With DFT (PBEsol), we obtain for InAlSn2O6 in R3 (biaxially strained by +1% in the (0001) plane, cell otherwise fixed) an electron effective mass of 1.33 m_e. Calculations on YCu2InO4 in C2/m with DFT (PBEsol) yield an electron effective mass of 0.52 m_e. With DFT (PBE), we obtain for K2Na3Ag3Se4 in Cm an electron effective mass of 0.26 m_e. With r2SCAN+rVV10, we obtain for ScInN2 in C2/m an electron effective mass of 0.42 m_e. Calculations on RbMgBi in P4/nmm with DFT (PBEsol) yield an electron effective mass of 0.06 m_e. With DFT (PBEsol), we obtain for pyrochlore lutetium titanate (at 2 GPa) an electron effective mass of 0.94 m_e. Calculations on K2CuBiBr6 in Fm-3m with DFT (PBEsol) yield an electron effective mass of 0.26 m_e. With AM05, we obtain for LuPb2NbO6 in P4/mmm (remark: doubtful) an electron effective mass of 0.45 m_e. With DFT (PBEsol), we obtain for MgCdZn3Se5 in R3m an electron effective mass of 0.10 m_e. With revPBE+D3(BJ), we obtain for KBiO2 in R-3m (in the RbBiO2 lattice) an electron effective mass of 0.35 m_e. Calculations on SnSi2C3 in I-4m2 with DFT (PBEsol) yield an electron effective mass of 0.30 m_e. With PBE+D3(BJ), we obtain for α-gallium oxide in R-3c (+1% (0001) biaxial strain) an electron effective mass of 0.20 m_e. In experiments on Ga2O3 (alpha (corundum, rhombohedral), R-3c), the electron mass is 0.297 m_e (film, in the basal plane, infrared ellipsometry). Calculations on ZnHfO3 in R3c (+1.5% shear strain between [11-20] and [0001]) with DFT (PBEsol) yield an electron effective mass of 0.39 m_e. With r2SCAN meta-GGA, we obtain for Sn2Ge2SeTe3 in Cm (uniaxial strain ∥ [001]: -1.6%) an electron effective mass of 0.23 m_e. Calculations on NiZrO3 in R3c with r2SCAN meta-GGA (remark: doubtful) yield an electron effective mass of 5.03 m_e. With DFT-LDA, we obtain for Li3AsO4 in Pmn21 (+1.2% uniaxial strain along [001]) an electron effective mass of 0.60 m_e.